Ge₂Bi₂SeSTe₃ [Cm], at 8 GPa
functional: DFT (PBE)
remark: doubtful: the gap is so narrow that the bands may be crossed or inverted
calculated lowest direct bandgap: 0.197 eV

AuGaTe₂ [P3m1], +2% biaxial strain in the (0001) plane, other dimensions held
functional: PET-MAD-S 1.6 (machine-learned potential)
strain energy: 9.130 meV/atom
mean biaxial stress (tension positive): 2.297 GPa

rocksalt NbN
functional: DFT (PBEsol)
volume per atom: 10.5 Å³ per atom
experiment: volume = 10.50 Å³/atom (diffraction)

Na₃MnO₃ [P2₁/c]
functional: PBE+U
maximum local spin moment: 3.740 μB

Sn2PbSi [R3m]
functional: MACE-MPA-0 (machine-learned potential)
remark: without LO-TO splitting
top zone-centre optical mode: 262 1/cm

WMo₃STe₇ [Pm]
functional: r2SCAN+rVV10
lattice parameter along the a axis: 6.197 angstrom
b: 3.461 angstrom
c lattice constant: 14.12 angstrom
D_calc: 7.665 g/cm^3
avg. NN distance r_NN: 2.685 angstrom
lattice parameter β (conventional cell): 91.35 °

TiNbN2 [Fd-3m]
functional: DFT (PBE)
heat of formation: -1.35 eV per atom

CdZn3O4 [Pm]
functional: DFT (PBE)
remark: doubtful: it includes the strain energy of another functional's geometry
heat of formation: -1.28 eV per atom

Nb2WCrN4 [Amm2], -1% biaxial strain in the (001) plane
functional: DFT (PBEsol)
DOS within ~0.2 eV of E_F: 0.381 states/eV per atom
spin polarization near the Fermi level: 45.33 %
maximum local spin moment: 1.304 μB
strain energy: 4.997 meV/atom
mean biaxial stress (tension positive): -7.782 GPa

Sb₂Se₃ [Pnma], -2% biaxial strain in the (100) plane
functional: PBE+D3(BJ)
remark: doubtful: the k-points may have missed a band edge, or a crossing of bands
m_h* (harmonic average over directions): 0.655 m_0

Zr₆C₅N [P3̄m1]
functional: r2SCAN meta-GGA
DOS within ~0.4 eV of E_F: 0.151 states/eV per atom

2H-CuInO₂, -3% biaxial strain in the (0001) plane, other dimensions held
functional: PBE+D3
strain energy: 20.49 meV/atom
mean biaxial stress (tension positive): -7.968 GPa

Mo₂ReS₅Se, 2D sheet, +2% uniaxial strain along a shortest lattice vector, other dimensions held
functional: WC
DOS within ~0.2 eV of E_F: 0.427 states/eV per atom

Cd2SeTe [R3m]
functional: SCAN
energy difference ΔE with respect to the P3m1 phase: -2.14 meV/atom

SrGaAl2Si [P-3m1]
functional: DFT (PBE)
frequency of the lowest Γ-point optical mode (negative values denote imaginary frequencies): 58.37 1/cm

CoNi₂B₃ [C2/m], at 1.5 GPa
functional: DFT (PBEsol)
volume per atom: 7.7 Å³ per atom

Zr₂N₂O [I4/mmm]
functional: DFT (PBE)
remark: doubtful
m_h* (harmonic average over directions): 0.631 m_0

KZnLuH₆ [P3m1]
functional: HSE06@PBE
calculated lowest direct bandgap: 2.595 eV

VSeTe [P6̄m2], P-6m2 order with 5% unlike pairs
functional: DFT-LDA
magnetic moment per atom: 0.27 μ_B/atom

ZB InAs, +2% biaxial strain in the (001) plane, other dimensions held
functional: PBE+D3
strain energy: 7.881 meV/atom
mean biaxial stress (tension positive): 2.079 GPa

Mn3S2Se [I-4m2], -3.6% biaxial strain in the (001) plane, other dimensions held
functional: DFT (PBE)
remark: not the ground state
magnetic moment per atom: 2.39 μ_B/atom

TaNbC₂ [P6̄], +1.2% biaxial strain in the (0001) plane
functional: vdW-DF-cx
DOS within ~0.4 eV of E_F: 0.546 states/eV per atom

BiIn₂GaO₆ [R3]
functional: vdW-DF2
calculated lowest direct bandgap: 2.438 eV

Si₈C₇Ge [Pm], +2% biaxial strain in the (100) plane, other dimensions held
functional: PBE+D3
calculated VBM–CBM gap: 0.00 eV